Formula; Symmetry; Case; Theory; Computed minimum direct band gap [eV]; lab value
ZrZnI6; R3, #146; -; HSE06@PBE; 2.544; -
K2Te; Fm-3m; at 4 GPa; PBE; 2.777; -
ordered Sn0.5Ge0.5O2; Cmmm, #65; pressurized to 2.5 GPa; HSE06@PBE; 2.946; -
AlIn2GaAs4; P-42m; +0.8% uniaxial strain along [001]; PBEsol+D3(BJ); 0.188; -
SnGe4Si; Imm2, #44; -; HSE06; 0.547; -
ordered InSe0.5S0.5; R3m, #160; ε_[0001] = -0.75%, uniaxial; LDA; 0.331; -
Cs3As; Fm-3m, #225; -; mBJ; 1.694; -
1T-SnSe2; P-3m1; -; r2SCAN+rVV10; 1.458; smallest direct gap 1.62 eV (CdI2 type, single crystal, 300 K, forbidden direct transitions, optical absorption edge)
InScN2; P3m1; -; PBE0; 3.203; -
GaPO4; I-4, #82; -; r2SCAN; 5.780; GaPO4 (P3121): band gap 7.1 eV
AlB7P8; Fmm2, #42; -; HSE06@PBE; 1.255; -
ordered AlP0.375As0.625; Cm, #8; Cm ordered phase, 54% dissimilar pairs; HSE06@PBE; 2.213; -
WMoSe2Te2; P3m1; -; optB88-vdW; 1.011; -
Al2InScAs4; P3m1, #156; biaxial ε∥ = +1.5%, (0001) plane; PBEsol; 0.900; -
Ruddlesden-Popper HfSr2O4; -; biaxial ε∥ = +0.8%, (100) plane; HSE06@PBE; 5.480; -
MgO; F-43m; on the lattice of ZnO; PBEsol; 3.549; unstrained MgO (Fm-3m): band gap 8.0 eV (probably optical gap)